With DFT-PBEsol, we obtain for tetragonal Mg2 P4 Pb1 Si1 (space group I-4) (at 10 GPa) an a of 5.680 Å, a unit-cell parameter c of 10.22 Å, a ρ of 4.106 g cm⁻³, an avg. NN distance rNN of 2.283 Å and an average of the 4 shortest interatomic distances from the Pb site of 2.510 Å.

With PBE+U, we obtain for Ba4Zr3MnO12 (space group P4/mmm) a net magnetization of 0.15 μ_B/atom.

Calculations on trigonal C2 Pt1 Rb2 (space group P-3m1) with DFT (LDA) yield a calculated minimum direct energy gap of 1.034 eV.

Calculations on a sheet of PbO (+3% uniaxial strain in its plane, at right angles to a shortest lattice vector) with HSE06@PBE yield a calculated E_gap of 3.56 eV.

Calculations on hexagonal ordered AlSe0.5S0.5 (space group P-6m2) (+2.4% biaxial strain in the (0001) plane, other dimensions held) with PBE+D3(BJ) yield a static relative permittivity of 8.2.

Calculations on α-SnS (+1% uniaxial strain along [001]) with hybrid DFT (HSE06) yield a calculated minimum direct energy gap of 1.429 eV. In experiments on unstrained SnS (alpha-SnS, orthorhombic Pnma), the smallest direct gap is 1.39 eV (single crystal, 27 K, spectroscopic ellipsometry).

With GLLB-SC, we obtain for monoclinic Li5 O5 Sb1 (space group C2/m) (-3% uniaxial strain along [001]) a calculated E_gap of 5.68 eV.

With DFT-PBE, we obtain for tetragonal In1 N3 Sc1 Y1 (space group I4mm) (+4.5% biaxial strain in the (110) plane, other dimensions held) (remark: doubtful) a directionally averaged hole effective mass (harmonic mean) of 0.329 mₑ.